Computed values

Ni₃Zn₃Si (No. 166)
functional: PET-OMat-S (machine-learned potential)
Voigt–Reuss–Hill shear modulus: 43.31 GPa
modulus of elasticity (Hill average): 117.6 GPa
elastic stiffness constant C11: 242.2 GPa
elastic stiffness constant C12: 111.0 GPa
elastic stiffness constant C13: 75.12 GPa
elastic stiffness constant C33: 233.7 GPa

NiPdZn₁₀ (No. 12)
functional: PET-OMat-S (machine-learned potential)
Voigt–Reuss–Hill shear modulus: 23.45 GPa
modulus of elasticity (Hill average): 65.04 GPa
Hill-averaged Poisson ratio: 0.387
polycrystalline P-wave velocity: 3.981 km s⁻¹
polycrystalline transverse sound velocity: 1.711 km s⁻¹
θ_D from elastic constants: 238.0 K

Ti₄WRu₃ (No. 123)
functional: SevenNet-l3i5 (machine-learned potential)
Voigt–Reuss–Hill shear modulus: 52.36 GPa
modulus of elasticity (Hill average): 145.6 GPa
elastic stiffness constant C11: 315.2 GPa
elastic stiffness constant C12: 180.3 GPa
elastic stiffness constant C13: 178.4 GPa
elastic stiffness constant C33: 286.7 GPa

BaCdO₂ (No. 152)
functional: MACE-MPA-0+D3(BJ) (machine-learned potential)
Voigt–Reuss–Hill shear modulus: 11.31 GPa
modulus of elasticity (Hill average): 32.24 GPa
elastic stiffness constant C11: 94.62 GPa
elastic stiffness constant C12: 81.05 GPa
elastic stiffness constant C13: 52.07 GPa
elastic stiffness constant C33: 92.09 GPa

BaCaGe₄S₁₀ (No. 1)
functional: SevenNet-l3i5 (machine-learned potential)
Voigt–Reuss–Hill shear modulus: 15.40 GPa
modulus of elasticity (Hill average): 39.27 GPa
Hill-averaged Poisson ratio: 0.275
polycrystalline P-wave velocity: 3.822 km s⁻¹
polycrystalline transverse sound velocity: 2.130 km s⁻¹
θ_D from elastic constants: 244.4 K

LaY₂TiO (No. 123)
functional: SevenNet-0 (machine-learned potential)
Voigt–Reuss–Hill shear modulus: 22.61 GPa
modulus of elasticity (Hill average): 60.85 GPa
elastic stiffness constant C11: 95.86 GPa
elastic stiffness constant C12: 49.26 GPa
elastic stiffness constant C13: 49.57 GPa
elastic stiffness constant C33: 104.1 GPa

MoRu₂Cu (No. 123)
functional: PET-OMat-S (machine-learned potential)
Voigt–Reuss–Hill shear modulus: 58.91 GPa
modulus of elasticity (Hill average): 163.4 GPa
Hill-averaged Poisson ratio: 0.387

La₂C₂P₄ClF (No. 6)
functional: DFT (PBEsol)
Voigt–Reuss–Hill shear modulus: 12.53 GPa
modulus of elasticity (Hill average): 33.72 GPa
Hill-averaged Poisson ratio: 0.346
polycrystalline P-wave velocity: 3.723 km s⁻¹
polycrystalline transverse sound velocity: 1.808 km s⁻¹
θ_D from elastic constants: 219.9 K

Cu₃TaS₂Te₂ (No. 35)
functional: PET-OMAD-S (machine-learned potential)
Voigt–Reuss–Hill shear modulus: 23.76 GPa
modulus of elasticity (Hill average): 58.84 GPa
Hill-averaged Poisson ratio: 0.238
polycrystalline P-wave velocity: 3.299 km s⁻¹
polycrystalline transverse sound velocity: 1.933 km s⁻¹
θ_D from elastic constants: 225.8 K

Ba₄BiCl₅ (No. 71)
functional: MACE-MPA-0 (machine-learned potential)
Voigt–Reuss–Hill shear modulus: 12.17 GPa
modulus of elasticity (Hill average): 31.10 GPa
Hill-averaged Poisson ratio: 0.278
polycrystalline P-wave velocity: 3.174 km s⁻¹
polycrystalline transverse sound velocity: 1.759 km s⁻¹
θ_D from elastic constants: 171.3 K

CaCdHgF₆ (No. 44)
functional: DFT (PBEsol)
Voigt–Reuss–Hill shear modulus: 28.84 GPa
modulus of elasticity (Hill average): 78.78 GPa
Hill-averaged Poisson ratio: 0.366
polycrystalline P-wave velocity: 4.624 km s⁻¹
polycrystalline transverse sound velocity: 2.126 km s⁻¹

CdIn₂GeO₆ (No. 146)
functional: MACE-MPA-0 (machine-learned potential)
Voigt–Reuss–Hill shear modulus: 55.76 GPa
modulus of elasticity (Hill average): 148.2 GPa
elastic stiffness constant C11: 255.5 GPa
elastic stiffness constant C12: 133.8 GPa
elastic stiffness constant C13: 87.28 GPa
elastic stiffness constant C33: 197.2 GPa

Nb₂WAl₃ (No. 166)
functional: SevenNet-l3i5 (machine-learned potential)
Voigt–Reuss–Hill shear modulus: 73.90 GPa
modulus of elasticity (Hill average): 193.8 GPa
elastic stiffness constant C11: 262.0 GPa
elastic stiffness constant C12: 129.5 GPa
elastic stiffness constant C13: 111.7 GPa
elastic stiffness constant C33: 309.8 GPa

InGa₃AsSb₃ (No. 6)
functional: DFT (PBEsol)
Voigt–Reuss–Hill shear modulus: 26.93 GPa
modulus of elasticity (Hill average): 68.77 GPa
maximum zone-centre vibrational frequency of the computational cell: 220.9 cm^-1
Hill-averaged Poisson ratio: 0.277
empirically predicted hardness H_V: 4.066 GPa
polycrystalline P-wave velocity: 3.961 km s⁻¹

Ca4BiSeSI (I-4m2)
functional: PET-OMAD-S (machine-learned potential)
Voigt–Reuss–Hill shear modulus: 26.12 GPa
modulus of elasticity (Hill average): 64.91 GPa
maximum zone-centre vibrational frequency of the computational cell: 219.0 cm^-1
Hill-averaged Poisson ratio: 0.243
polycrystalline P-wave velocity: 4.168 km s⁻¹
polycrystalline transverse sound velocity: 2.430 km s⁻¹

PtCuAl₆ (No. 123)
functional: EAM (force field)
Voigt–Reuss–Hill shear modulus: 46.33 GPa
modulus of elasticity (Hill average): 120.6 GPa
elastic stiffness constant C11: 168.6 GPa
elastic stiffness constant C12: 53.23 GPa
elastic stiffness constant C13: 79.71 GPa
elastic stiffness constant C33: 147.0 GPa

Ga₇As₆N (No. 119)
functional: DFT (PBEsol)
Voigt–Reuss–Hill shear modulus: 45.39 GPa
modulus of elasticity (Hill average): 113.8 GPa
elastic stiffness constant C11: 148.0 GPa
elastic stiffness constant C12: 31.66 GPa
elastic stiffness constant C13: 55.20 GPa
elastic stiffness constant C33: 114.8 GPa

Rb₂TaNbO₆ (No. 44)
functional: DFT (PBEsol)
Voigt–Reuss–Hill shear modulus: 56.77 GPa
modulus of elasticity (Hill average): 147.8 GPa
Hill-averaged Poisson ratio: 0.302
polycrystalline P-wave velocity: 5.432 km s⁻¹
polycrystalline transverse sound velocity: 2.895 km s⁻¹

Ir₃RhIn₄ (No. 229)
functional: PET-OMAD-S (machine-learned potential)
remark: doubtful: the cell is unstable against strain in DFT
Voigt–Reuss–Hill shear modulus: 30.38 GPa
modulus of elasticity (Hill average): 86.23 GPa
Hill-averaged Poisson ratio: 0.419

Zr₂Ag₃Ge (No. 25)
functional: MACE-MPA-0 (machine-learned potential)
Voigt–Reuss–Hill shear modulus: 30.35 GPa
modulus of elasticity (Hill average): 82.50 GPa
Hill-averaged Poisson ratio: 0.359
polycrystalline P-wave velocity: 4.037 km s⁻¹
polycrystalline transverse sound velocity: 1.892 km s⁻¹
θ_D from elastic constants: 238.1 K

CdGa₂SnO₆ (No. 164)
functional: SevenNet-l3i5+D3(BJ) (machine-learned potential)
Voigt–Reuss–Hill shear modulus: 41.18 GPa
modulus of elasticity (Hill average): 108.1 GPa
elastic stiffness constant C11: 233.7 GPa
elastic stiffness constant C12: 113.4 GPa
elastic stiffness constant C13: 81.14 GPa
elastic stiffness constant C33: 72.05 GPa

Zr₄NiGe (No. 97)
functional: MACE-MPA-0 (machine-learned potential)
Voigt–Reuss–Hill shear modulus: 42.61 GPa
modulus of elasticity (Hill average): 113.4 GPa
elastic stiffness constant C11: 165.8 GPa
elastic stiffness constant C12: 92.62 GPa
elastic stiffness constant C13: 83.59 GPa
elastic stiffness constant C33: 153.6 GPa

AlPTe₃Se (No. 1)
functional: SevenNet-l3i5 (machine-learned potential)
Voigt–Reuss–Hill shear modulus: 7.23 GPa
modulus of elasticity (Hill average): 18.49 GPa
Hill-averaged Poisson ratio: 0.278
polycrystalline P-wave velocity: 2.280 km s⁻¹
polycrystalline transverse sound velocity: 1.264 km s⁻¹
θ_D from elastic constants: 132.4 K

BaCaCdAg (No. 38)
functional: PET-OMAD-S (machine-learned potential)
Voigt–Reuss–Hill shear modulus: 9.82 GPa
modulus of elasticity (Hill average): 25.80 GPa
Hill-averaged Poisson ratio: 0.314
polycrystalline P-wave velocity: 2.653 km s⁻¹
polycrystalline transverse sound velocity: 1.381 km s⁻¹
θ_D from elastic constants: 144.8 K

NbTiCN (No. 187)
functional: PET-OMat-S (machine-learned potential)
Voigt–Reuss–Hill shear modulus: 137.5 GPa
modulus of elasticity (Hill average): 348.3 GPa
elastic stiffness constant C11: 417.2 GPa
elastic stiffness constant C12: 111.5 GPa
elastic stiffness constant C13: 171.3 GPa
elastic stiffness constant C33: 525.9 GPa
experiment: NbTiCN (alloy, Fm-3m): Young's modulus 460 GPa (sound velocity)

MgAuIn (No. 216)
functional: SevenNet-l3i5 (machine-learned potential)
Voigt–Reuss–Hill shear modulus: 12.33 GPa
modulus of elasticity (Hill average): 34.60 GPa
elastic stiffness constant C11: 74.54 GPa
elastic stiffness constant C12: 52.03 GPa
elastic stiffness constant C44: 13.10 GPa
Hill-averaged Poisson ratio: 0.403

Ba2MgF6 (I4/mmm)
functional: DFT (PBEsol)
Voigt–Reuss–Hill shear modulus: 34.16 GPa
modulus of elasticity (Hill average): 87.19 GPa
elastic stiffness constant C11: 131.2 GPa
elastic stiffness constant C12: 33.29 GPa
elastic stiffness constant C13: 44.38 GPa

Pt₂Ag₃Au₃ (No. 69)
functional: EAM (force field)
Voigt–Reuss–Hill shear modulus: 39.09 GPa
modulus of elasticity (Hill average): 108.5 GPa
maximum zone-centre vibrational frequency of the computational cell: 192.0 cm^-1
Hill-averaged Poisson ratio: 0.388
polycrystalline P-wave velocity: 3.561 km s⁻¹
polycrystalline transverse sound velocity: 1.525 km s⁻¹

Ca₄Zn₃CdSi₄ (No. 44)
functional: PET-MAD-S 1.6 (machine-learned potential)
Voigt–Reuss–Hill shear modulus: 42.95 GPa
modulus of elasticity (Hill average): 102.5 GPa
maximum zone-centre vibrational frequency of the computational cell: 334.7 cm^-1
Hill-averaged Poisson ratio: 0.194
polycrystalline P-wave velocity: 5.537 km s⁻¹
polycrystalline transverse sound velocity: 3.414 km s⁻¹

Ga₂AlB₂Sb₅ (No. 160)
functional: DFT (PBEsol)
Voigt–Reuss–Hill shear modulus: 37.02 GPa
modulus of elasticity (Hill average): 93.08 GPa
elastic stiffness constant C11: 111.1 GPa
elastic stiffness constant C12: 37.48 GPa
elastic stiffness constant C13: 33.21 GPa
elastic stiffness constant C33: 148.1 GPa

BaSr3Zn4O8 (Pm)
functional: DFT (PBEsol)
Voigt–Reuss–Hill shear modulus: 50.72 GPa
modulus of elasticity (Hill average): 130.6 GPa
maximum zone-centre vibrational frequency of the computational cell: 646.0 cm^-1
mixing energy relative to SrZnO₂ and BaZnO₂ in the Pnma structure: 8.336 meV per atom
Hill-averaged Poisson ratio: 0.287
polycrystalline P-wave velocity: 5.378 km s⁻¹

GaAl₂B₂N₅ (No. 44)
functional: PET-OMAD-S (machine-learned potential)
Voigt–Reuss–Hill shear modulus: 153.9 GPa
modulus of elasticity (Hill average): 381.8 GPa
Hill-averaged Poisson ratio: 0.241
empirically predicted hardness H_V: 23.23 GPa
polycrystalline P-wave velocity: 10.43 km s⁻¹
polycrystalline transverse sound velocity: 6.092 km s⁻¹